Q: What does PBEsol+D3(BJ) give for an ultrathin sheet of ordered In$_{0.5}$Ga$_{0.5}$Se [P-3m1] (1-layer) (remark: doubtful: it includes the strain energy of another functional's geometry)?
A: The heat of formation is -0.39 eV atom⁻¹.

Q: What does HSE06@PBE give for a (11-20) slab of ordered Mg$_{0.5}$Zn$_{0.5}$Te [R3m] (8.8-Å-thick slab)?
A: The EA is 3.09 eV.

Q: What does DFT-LDA give for zirconium silicide (ZrSi$_{2}$) [Fddd]?
A: The near-Fermi-level density of states (DOS, window half-width ≈ 0.2 eV) is 0.340 states/eV per atom.

Q: What does vdW-DF-cx give for a (111) slab of cuprite (Cu$_{2}$O) (9.8-Å-thick slab)?
A: The EA is 4.36 eV.
In the lab, Cu2O (cuprite, Pn-3m) shows an electron affinity of 3.2 eV.